Mg2Zn3O5 (space group R3m) (P = 8 GPa) was studied in PBE, where its hole mass (harmonic mean over directions) equals 0.853 m_e.
Within r²SCAN, Mg5ZnS6 (space group C2/m) (+1% uniaxial strain along [100]) is found to have a hole mass (harmonic mean over directions) of 0.742 m_e, an energy relative to the unstrained cell of 0.828 meV/atom and a uniaxial stress, positive in tension of 1.465 GPa.
YGa2Al3N6 (space group Cm) was studied in r²SCAN, where its hole mass (harmonic mean over directions) equals 1.386 m_e.
K2GeF6 (space group P-3m1) (+1.5% uniaxial strain along [0001]) was studied in r²SCAN (remark: doubtful), where its hole mass (harmonic mean over directions) equals 6.584 m_e.
Mg2Cd2SeTe3 (space group C2) was studied in PBEsol, where its hole mass (harmonic mean over directions) equals 0.286 m_e.
Within r²SCAN, TiSiC2 (space group P3m1) is found to have a hole mass (harmonic mean over directions) of 0.392 m_e.
scandium tantalate (ScTaO4) (space group P-4m2) was studied in PBE, where its hole mass (harmonic mean over directions) equals 1.264 m_e.
Within GLLB-SC, Cd2ZnSeTe2 (space group Imm2) (biaxial ε∥ = +3%, (100) plane) is found to have a hole mass (harmonic mean over directions) of 0.169 m_e.
Within WC, strontium lanthanum gallate (SrLaGaO4) (space group I4mm) (biaxial ε∥ = +1%, (110) plane) (remark: doubtful) is found to have a hole mass (harmonic mean over directions) of 2.314 m_e.
Within GFN1-xTB (tight binding), W2MoS4Se2 (space group P3m1) (under uniaxial strain of +2% in the [0001] direction) is found to have a hole mass (harmonic mean over directions) of 0.905 m_e, an energy relative to the unstrained cell of 1.449 meV/atom and a uniaxial stress, positive in tension of 1.231 GPa.
Within PBE, thortveitite (scandium disilicate) (biaxial ε∥ = +3%, (001) plane) is found to have a hole mass (harmonic mean over directions) of 2.050 m_e, an energy relative to the unstrained cell of 14.29 meV/atom and a mean in-plane stress, positive in tension of 6.446 GPa.
Ga6AlN7 (space group C2/m) (+1% biaxial strain in the (100) plane, other dimensions held) was studied in r²SCAN (remark: doubtful), where its hole mass (harmonic mean over directions) equals 0.732 m_e.
Within PBE, BaSrHfZrO6 (space group P2/m) (P = 4 GPa) is found to have a hole mass (harmonic mean over directions) of 1.272 m_e.
Sc4GaN5 (space group C2/m) was studied in PBEsol, where its hole mass (harmonic mean over directions) equals 0.425 m_e.
rorisite (CaFCl) (space group P4/nmm) (+2.4% biaxial strain in the (100) plane) was studied in AM05 (remark: doubtful), where its hole mass (harmonic mean over directions) equals 1.504 m_e.
thortveitite-type indium germanate (uniaxially strained by +2% along [010], zero transverse strain) was studied in TPSS, where its hole mass (harmonic mean over directions) equals 1.322 m_e.
Within RPBE, Ba2SbF (space group P4/mmm) is found to have a hole mass (harmonic mean over directions) of 0.095 m_e, a shear modulus (Hill average) of 20.84 GPa, a Young's modulus (Hill average) of 51.79 GPa, an elastic constant C11 of 63.86 GPa and an elastic constant C12 of 32.34 GPa.
Within optB88-vdW, Sc2AlN3 (space group Immm) (+1% biaxial (001) strain at constant perpendicular cell length) is found to have a hole mass (harmonic mean over directions) of 0.417 m_e.
Li2SiO3 (space group Cmc21) (-1.2% biaxial strain in the (001) plane) was studied in rev-vdW-DF2, where its hole mass (harmonic mean over directions) equals 2.642 m_e, its energy relative to the unstrained cell equals 1.429 meV/atom and its mean in-plane stress, positive in tension equals -1.956 GPa.
InGaSTe (space group Pmn21) (under uniaxial strain of +1.5% in the [100] direction) was studied in revPBE+D3(BJ), where its hole mass (harmonic mean over directions) equals 0.368 m_e.
Within PBE, ScGaO3 (space group R32) (P = 8 GPa) (remark: doubtful) is found to have a hole mass (harmonic mean over directions) of 1.436 m_e.
calcium lanthanum sulfide (CaLa2S4) (space group I-42d) (biaxial ε∥ = -2%, (001) plane) was studied in vdW-DF2, where its hole mass (harmonic mean over directions) equals 0.828 m_e.
lonsdaleite silicon (biaxial ε∥ = +3%, (0001) plane) was studied in PBEsol (remark: doubtful: the gap is so narrow that the bands may be inverted), where its hole mass (harmonic mean over directions) equals 0.245 m_e. In the lab, unstrained Si (phase not stated) shows a hole mass of 0.16 m_e (lowest hole mass).
Within r²SCAN, MgZn2O3 (space group P3m1) (remark: doubtful) is found to have a hole mass (harmonic mean over directions) of 0.732 m_e.
lanthanum dititanate (La2Ti2O7) (space group Cmc21) (uniaxially strained by -3.6% along [010], zero transverse strain) was studied in WC (remark: doubtful), where its hole mass (harmonic mean over directions) equals 1.976 m_e.
Within LDA, SnGeSi2O8 (space group P1) (+1% biaxial (001) strain at constant perpendicular cell length) is found to have a hole mass (harmonic mean over directions) of 2.581 m_e, an energy relative to the unstrained cell of 0.414 meV/atom and a mean in-plane stress, positive in tension of 0.422 GPa.
Within PBEsol, tin nitride (Sn3N4) (space group I-43d) (P = 15 GPa) is found to have a hole mass (harmonic mean over directions) of 0.780 m_e.
RbZn2AsS (space group I-4m2) was studied in mBJ+SOC, where its hole mass (harmonic mean over directions) equals 0.377 m_e.
Within PBE, SnSi5C6 (space group P3m1) is found to have a hole mass (harmonic mean over directions) of 0.618 m_e, a shear modulus (Hill average) of 154.8 GPa, a Young's modulus (Hill average) of 365.9 GPa, an elastic constant C11 of 417.2 GPa and an elastic constant C12 of 95.38 GPa.
BiScAl2O6 (space group I-42m) (P = 8 GPa) was studied in PBEsol, where its hole mass (harmonic mean over directions) equals 0.871 m_e.
orthorhombic germanium monosulfide (space group Pnma) was studied in rev-vdW-DF2, where its hole mass (harmonic mean over directions) equals 0.448 m_e. In the lab, it shows a hole mass of 2.44 m_e (orthorhombic layered, along c, 77 K, ARPES).
Within r²SCAN, BaSrPt2O6 (space group P-6m2) is found to have a hole mass (harmonic mean over directions) of 1.892 m_e.